Simulation summary

formula  symmetry  theory  calculated energy gap [eV]  measured
AsSb  C2/m  HSE12s  0.00  AsSb (R3m): band gap = 0 eV (metallic, no gap)
ordered Mg$_{0.375}$Cd$_{0.25}$Zn$_{0.375}$O  Cm  WC  0.62  -